Simulation summary

1. Ge4Te3Se, nanosheet: DFT-HSE06 electron affinity 3.18 eV
2. Li2TaNbO6 in Amm2, (010) surface, 9.8 Å film: HSE06@PBE electron affinity 3.67 eV
3. SnO in #31, nanosheet, layer count 1: rVV10 electron affinity 3.04 eV; vs measured: SnO (P4/nmm): electron affinity = 3.8 eV (printed film about 4 nm thick, UPS)
4. BiSbS2I2 in #26, nanosheet, number of layers: 2: DFT-HSE06 electron affinity 4.47 eV
5. rock-salt PbTe in Fm-3m, (001) surface, 6.4 Å film: DFT-PBEsol (remark: doubtful: the k-points may have missed a band edge, or a crossing of bands) electron affinity 3.31 eV; vs measured: PbTe (Fm-3m): electron affinity = 4.6 eV (photoemission)
6. brookite TiO2 in Pbca, (010) surface, 13.9 Å film: DFT-PBE electron affinity 5.49 eV; vs measured: TiO2 (rutile, P42/mnm): electron affinity = 4 eV (single crystal, derived from Au barrier height, assuming effective mass 9 m0, Au Schottky barrier)
7. (110)-oriented BaSrBiCl surface in #123, 9.9 Å thick film: DFT-PBEsol electron affinity 2.83 eV
8. Ga3P3H2 in #160, nanosheet, number of layers: 2: PBE+D3(BJ) (remark: doubtful) electron affinity 2.20 eV
9. BiSbSeTe2 in #12, nanosheet, layer count 1: PBEsol+D3(BJ) electron affinity 4.22 eV
10. AgTlTe in Pnma, (010) surface, 9.9 Å film: DFT (LDA) (remark: doubtful: the cells may differ in a second way, such as a distortion that only some of them made, so their differences needn't come from the stated change) electron affinity 3.86 eV
11. (100)-oriented InAl2Sb3 surface in #119, 11.1 Å thick film: WC electron affinity 4.20 eV
12. (11-20)-oriented Al5P4As surface in #160, 7.8 Å thick film: DFT (LDA) electron affinity 4.49 eV